Task: estimate the HISS result for Zr5Li in P4/mmm.
Answer: calculated band gap 0.00 eV

Task: estimate the GFN1-xTB (tight binding) result for alpha-dibismuth triselenide (+1.2% uniaxial strain along [11-20]) (remark: without LO-TO splitting).
Answer: highest optical phonon frequency at Γ 207 cm-1
In experiments on unstrained Bi2Se3 (R-3m), the highest zone-centre phonon is 172.5 cm⁻¹ (Raman).

Q: What does HSE06 give for MnCo2Sn3 in Cmmm (+1% biaxial strain in the (100) plane) (remark: doubtful: it relaxed to a cell whose proportions differ from the given one's by over 8%)?
A: The magnetic moment is 1.22 Bohr magnetons per atom.

Task: estimate the r2SCAN result for InV<sub>4</sub>GeN<sub>2</sub> in P-6m2.
Answer: ΔE<sub>f</sub> -0.75 eV per atom

Q: What does N12 give for CoSnSb in F-43m?
A: The incompressibility is 108 GPa.

Q: What does PBEsol give for H<sub>2</sub>CdO<sub>2</sub> in Cm?
A: The ε(0) is 8.8.

Task: estimate the PBEsol result for Pt<sub>5</sub>V<sub>3</sub> in Amm2.
Answer: ΔE<sub>f</sub> -0.51 eV per atom

Task: estimate the rVV10 result for HfSnS<sub>2</sub>Se<sub>2</sub> in P3m1.
Answer: calculated band gap 0.44 eV

Q: What does LC-ωPBE give for ordered Si<sub>0.5</sub>Sn<sub>0.5</sub> in Imm2 (at 4 GPa)?
A: The calculated band gap is 4.36 eV.

Task: estimate the HSE06 result for zirconium monosulfide (ZrS) in P4/nmm.
Answer: density of electronic states g(E) within roughly 0.2 eV on either side of the Fermi level 0.546 states/eV per atom

Task: estimate the HISS result for MoSiGe in P3<sub>2</sub>12 (-0.75% biaxial strain in the (0001) plane).
Answer: calculated band gap 0.65 eV

Q: What does r2SCAN give for Ag<sub>7</sub>Co in I4/mmm (on the lattice of CoPd7)?
A: The magnetic moment is 0.23 Bohr magnetons per atom.

Q: What does r2SCAN give for Zn<sub>4</sub>BeSe<sub>2</sub>Te<sub>3</sub> in Cm (remark: without LO-TO splitting)?
A: The highest optical phonon frequency at Γ is 470 cm-1.

Task: estimate the MACE-MPA-0+D3(BJ) (machine-learned potential) result for AgNCO in Cmcm (+0.8% biaxial strain in the (010) plane) (remark: without LO-TO splitting).
Answer: highest optical phonon frequency at Γ 2033 cm-1

Task: estimate the LDA result for CdPbBr<sub>2</sub>I<sub>2</sub> in C2/m (+2.25% shear strain between [010] and [001]).
Answer: strain energy 0.657 meV atom⁻¹ and shearing stress (τ) 0.279 GPa

Q: What does HISS give for MoV<sub>2</sub>Te<sub>6</sub> in C2/m (-2.25% uniaxial strain along [010])?
A: The density of electronic states g(E) within roughly 0.2 eV on either side of the Fermi level is 0.207 states/eV per atom.

Task: estimate the HISS+SOC result for MAX-phase GaTa<sub>2</sub>C.
Answer: density of electronic states g(E) within roughly 0.2 eV on either side of the Fermi level 0.321 states/eV per atom

Task: estimate the PBEsol result for NiRh<sub>5</sub> in P4/mmm (-1% uniaxial strain along [001]).
Answer: calculated band gap 0.00 eV

Q: What does PET-OMat-S (machine-learned potential) give for SnInAg<sub>10</sub> in C2/m?
A: The arithmetic mean of the Voigt and Reuss shear moduli is 16.96 GPa, the VRH-averaged elastic modulus E is 47.43 GPa, the Hill-averaged Poisson ratio is 0.399, the polycrystalline P-wave velocity is 3.219 km/s, the shear sound speed (polycrystalline) is 1.322 km/s and the Debye temperature derived from elastic moduli is 167.8 K.

Q: What does PET-OMat-S+D3(BJ) (machine-learned potential) give for ordered In<sub>0.75</sub>Al<sub>0.25</sub>Bi in P-43m?
A: The polycrystalline P-wave velocity is 2.838 km/s, the shear sound speed (polycrystalline) is 1.462 km/s and the Debye temperature derived from elastic moduli is 146.3 K.

Q: What does AM05 give for GaAl<sub>2</sub>Zn<sub>3</sub>Y<sub>3</sub>La<sub>3</sub> in Imm2 (remark: doubtful: it includes the strain energy of another functional's geometry)?
A: The ΔE<sub>f</sub> is -0.33 eV per atom.

Q: What does HSEsol give for ScYSb in P4/nmm?
A: The incompressibility is 80 GPa.

Task: estimate the HSE06 result for MoPt in P-6m2 (remark: without LO-TO splitting).
Answer: highest optical phonon frequency at Γ 217 cm-1

Task: estimate the r2SCAN result for NbW in Cmmm (at 7.5 GPa).
Answer: bulk resistivity at room temperature 4.5 micro-ohm cm